Calculated properties

According to PBEsol, cubic TaNb3B4 [Pm-3m] (-1.6% uniaxial strain along [110]) has a volume of 11.9 Å³/atom.
According to MS2, low cristobalite (SiO2) has a volume of 14.3 Å³/atom. Measurements on it find a volume of 14.11 Å³/atom (10 K, diffraction).
According to r2SCAN, Ni2SbPO8 [Imm2] has a volume of 9.4 Å³/atom.
According to SevenNet-l3i5 (machine-learned potential), tetragonal WO3 [P4/ncc] has a volume of 14.4 Å³/atom. Experimentally, it has a volume of 13.74 Å³/atom (diffraction).
According to PBEsol, orthorhombic Rh4Cu3Ag2 [Imm2] has a volume of 13.6 Å³/atom.
At the HSE06 level, cubic Ca2ZrTaO6 [Fm-3m] shows a volume of 13.2 Å³/atom.
At the PBEsol level, cubic GdAu2Li [Fm-3m] shows a volume of 19.8 Å³/atom.
According to EAM (force field), rhombohedral AgTi4 [R-3m] has a volume of 17.9 Å³/atom.
According to HSE06, tetragonal CaAl2Te4 [I422] (+2% biaxial strain in the (110) plane) has a volume of 32.6 Å³/atom.
According to CHGNet 0.3.0 (machine-learned potential), trigonal SrRuFeO6 [P-31c] (-3% biaxial strain in the (0001) plane) has a volume of 13.4 Å³/atom.
According to PBEsol, Cd3Mg3S2Se4 [P3m1] (-2% uniaxial strain along [11-20]) has a volume of 25.8 Å³/atom.
According to PET-OMat-S (machine-learned potential), tetragonal CoPt5Cu4 [P4/mmm] has a volume of 13.8 Å³/atom.
According to rVV10, monoclinic C31H19N3 [Cc] (-1% biaxial strain in the (001) plane) has a volume of 9.9 Å³/atom. In the lab, unstrained C31H19N3 (Cc) shows a volume of 10.31 Å³/atom (102 K, diffraction).
According to SevenNet-l3i5+D3(BJ) (machine-learned potential), orthorhombic GeSiO4 [Fdd2] (-1.5% uniaxial strain along [001]) has a volume of 15.1 Å³/atom.
At the PET-MAD-S 1.6 (machine-learned potential) level, rhombohedral Ti2Ta5 [R-3m] (-1% uniaxial strain along [11-20]) shows a volume of 17.8 Å³/atom.
According to TPSS, CdHgSSe [P3m1] (-2.4% biaxial strain in the (0001) plane) has a volume of 27.7 Å³/atom.